First-principles data

[r2SCAN] cubic CoAlSi [F-43m, #216]: ΔHf = -0.33 eV/atom
[HSE06] trigonal LiMnGaF6 [P321, #150]: ΔHf = -2.92 eV/atom
[r2SCAN] rhombohedral Cr3MnB8 [R-3m, #166]: ΔHf = -0.31 eV/atom
[r2SCAN+U] cubic lithium manganese oxide [P4332, #212]: ΔHf = -2.06 eV/atom; vs measured: LiMn2O4 (Fd-3m): formation enthalpy = -1381 kJ/mol (298 K)
[r2SCAN+rVV10] tetragonal Rb2SrCdI6 [I4/m, #87]: ΔHf = -1.45 eV/atom
[r2SCAN] orthorhombic Mn2FeAl [Imm2, #44]: ΔHf = -0.16 eV/atom
[r2SCAN] Mn4Ir3Ge [Pmmm]: ΔHf = -0.33 eV/atom
[r2SCAN] trigonal hafnia [P321, #150]: ΔHf = -3.73 eV/atom; vs measured: HfO2 (monoclinic, P21/c): formation enthalpy = -1144.7 kJ/mol (298 K)
[r2SCAN] monoclinic Sr3BiO5 [Cc, #9]: ΔHf = -2.42 eV/atom
[r2SCAN] monoclinic YFeScCrN4 [C2/m, #12]: ΔHf = -1.26 eV/atom
[r2SCAN] Ni18AlO38 [P-3]: ΔHf = -0.95 eV/atom
[r2SCAN+rVV10] monoclinic V3As2Se3 [P21/m, #11]: ΔHf = -0.77 eV/atom
[r2SCAN+rVV10] monoclinic SnGeTe2 [Pm, #6]: ΔHf = -0.14 eV/atom
[r2SCAN] monoclinic Sm4AsS3 [C2/m, #12]: ΔHf = -2.21 eV/atom
[r2SCAN] monoclinic CaMgGe2 [P21/m, #11]: ΔHf = -0.44 eV/atom
[r2SCAN] rhombohedral NiGe3 [R-3m, #166]: ΔHf = -0.01 eV/atom
[r2SCAN] YSiBO5 [C2/c]: ΔHf = -3.13 eV/atom
[r2SCAN+rVV10] GaTaMoO7 [P21/c], no spin: ΔHf = -2.45 eV/atom
[r2SCAN] monoclinic La2MoN3 [P21/m, #11]: ΔHf = -1.23 eV/atom
[r2SCAN+rVV10] La3MoAs5 [P21/c]: ΔHf = -1.21 eV/atom
[r2SCAN] hexagonal Zr3AlB8 [P6/mmm, #191]: ΔHf = -0.76 eV/atom
[r2SCAN] hexagonal Cs2MnH9 [P63/mmc, #194]: ΔHf = -0.16 eV/atom
[r2SCAN] tetragonal ErCrCoSi2 [P4/nmm, #129]: ΔHf = -0.60 eV/atom
[r2SCAN] Ca2Ga(CN2)2N [P3]: ΔHf = -0.81 eV/atom
[r2SCAN] tetragonal Au2GeP2 [I41md, #109]: ΔHf = -0.05 eV/atom
[r2SCAN+D4] SeIBr [Pna21]: ΔHf = -0.01 eV/atom
[r2SCAN] triclinic ErRuO4 [P-1, #2]: ΔHf = -2.34 eV/atom
[r2SCAN] hexagonal LiSrP [P63/mmc, #194]: ΔHf = -1.16 eV/atom
[r2SCAN+rVV10] orthorhombic Al5Sb4P [Pna21, #33]: ΔHf = -0.31 eV/atom
[r2SCAN] Pd4Te [Fdd2]: ΔHf = -0.19 eV/atom
[r2SCAN] tetragonal LaTi4Pd2 [P4/nmm, #129]: ΔHf = -0.39 eV/atom
[r2SCAN] monoclinic Al2SnSi2 [P2, #3]: ΔHf = 0.08 eV/atom